Computed values

MgIn2As2Se2S2 (P-3m1) by r2SCAN+rVV10 => volume 25 Å3/atom
GaNaTe2 (#122) by r2SCAN+rVV10 => volume 33 Å3/atom
lead magnesium sulfide Pb<sub>3</sub>MgS<sub>4</sub> (P4/mmm) by r2SCAN => volume 25 Å3/atom
intermetallic Ba<sub>2</sub>AgBi (Cmcm) by r2SCAN+rVV10 => volume 43 Å3/atom
Al2Ti2GeO9 (C2/c) by r2SCAN => volume 9 Å3/atom
SiAs<sub>5</sub> (P2/m) by r2SCAN+rVV10 => volume 24 Å3/atom
Hg (Immm) by r2SCAN => volume 27 Å3/atom [lab value: Hg (P21/c): volume = 45.13 Å³/atom (diffraction)]
HgAl2Sb2Te (Imm2) by r2SCAN => volume 31 Å3/atom